Simulation summary

formula & symmetry & system & lab value & method & mean atomic volume [Å3/atom] \\
\hline
TiN (titanium nitride) & - & - & volume = 9.51 Å³/atom (diffraction) & CHGNet 0.3.0 (machine-learned potential) & 10 \\
AlB$_{3}$N$_{4}$ & P$\bar{4}$m2, No. 115 & under biaxial strain of -2.25% in the (100) plane & - & MACE-MPA-0 (machine-learned potential) & 7 \\
AlAs (aluminum arsenide) & - & +0.5% [111] uniaxial strain & unstrained AlAs (F-43m): volume = 22.67 Å³/atom (diffraction) & PET-OMat-S (machine-learned potential) & 24 \\
beta-lithium aluminide & Fd$\bar{3}$m, No. 227 & at 15 GPa & - & RPBE & 13 \\
c-boron nitride & - & - & volume = 5.91 Å³/atom (diffraction) & GFN1-xTB (tight binding) & 6 \\
BeZnSeTe & P3m1 & -1% biaxial strain in the (0001) plane & - & optB86b-vdW+U & 22 \\
Ti$_{2}$ZrHfN$_{4}$ & P4/mmm, No. 123 & - & - & MACE-MPA-0 (machine-learned potential) & 11 \\
rock-salt scandium monosulfide & - & - & volume = 17.23 Å³/atom (diffraction) & PET-OMat-S (machine-learned potential) & 18 \\
TaVC2 & P-6m2 & - & - & LDA & 12 \\
NaCl (sodium chloride) & - & - & volume = 22.43 Å³/atom (diffraction) & PBEsol & 22 \\
AgBaTeF & P4/nmm, No. 129 & - & - & LDA & 23 \\
vacancy-ordered double perovskite cesium hexachlorostannate & - & at 4.5 GPa & Cs2SnCl6 (Fm-3m) at ambient pressure: volume = 30.77 Å³/atom (diffraction) & PBEsol & 25 \\
B1 rubidium fluoride & - & - & volume = 22.43 Å³/atom (diffraction) & PBE & 24 \\
wurtzite zinc telluride & - & +0.8% [0001] uniaxial strain & unstrained ZnTe (P63mc): volume = 27.59 Å³/atom (diffraction) & LDA & 27 \\
PbTiO$_{3}$ (lead titanate) & P4mm, No. 99 & under biaxial strain of +2% in the (001) plane & unstrained PbTiO3 (P4mm): volume = 12.62 Å³/atom (298 K, diffraction) & PBEsol & 13 \\
LaB6 & Pm-3m & at 10 GPa & LaB6 (Pm-3m) at ambient pressure: volume = 10.26 Å³/atom (diffraction) & PET-OMat-S (machine-learned potential) & 10 \\
wurtzite AlN & P63mc & +2% biaxial strain in the (0001) plane & unstrained AlN (P63mc): volume = 10.43 Å³/atom (diffraction) & PBEsol & 11 \\
NbZrC & R3m, No. 160 & - & - & SevenNet-l3i5 (machine-learned potential) & 16 \\
TaWN$_{2}$ & P3m1, No. 156 & - & - & PET-OMAD-S (machine-learned potential) & 12 \\
PtAg$_{3}$ & Pm$\bar{3}$m, No. 221 & - & - & LAK & 18 \\
LaRbO$_{2}$ & R$\bar{3}$m, No. 166 & at 7.5 GPa & LaRbO2 (R-3m) at ambient pressure: volume = 19.82 Å³/atom (diffraction) & PET-OMAD-S (machine-learned potential) & 18 \\
WMo3 & P4/mmm & - & - & PBEsol & 15 \\
WVTaC$_{2}$ & R3m, No. 160 & - & - & r²SCAN & 11 \\
PbLu$_{3}$C & Pm$\bar{3}$m, No. 221 & - & - & LDA & 20 \\
B1 barium selenide & - & under biaxial strain of -2% in the (001) plane & unstrained BaSe (Fm-3m): volume = 35.94 Å³/atom (diffraction) & SCAN & 36 \\
Al$_{2}$GaScN$_{4}$ & P4mm, No. 99 & - & - & PBE & 10 \\
Mo$_{2}$NbTi & P2/m, No. 10 & - & - & PBE & 16 \\
rhombohedral aluminum carbide & - & at 4 GPa & Al4C3 (R-3m) at ambient pressure: volume = 11.42 Å³/atom (diffraction) & PET-OMat-S (machine-learned potential) & 11 \\
Pt (platinum) & - & - & volume = 15.09 Å³/atom (diffraction) & SevenNet-0 (machine-learned potential) & 16 \\
hcp lanthanum & P6$_{3}$/mmc, No. 194 & at 2 GPa & La (Fm-3m) at ambient pressure: volume = 37.13 Å³/atom (diffraction) & r²SCAN & 35 \\
anatase TiO2 & I41/amd & at 1.5 GPa & TiO2 (I41/amd) at ambient pressure: volume = 11.37 Å³/atom (298 K, diffraction) & GFN1-xTB (tight binding) & 10 \\
alpha-AlF3 & R-3c & at 5 GPa & AlF3 (R-3c) at ambient pressure: volume = 10.92 Å³/atom (diffraction) & LDA & 9 \\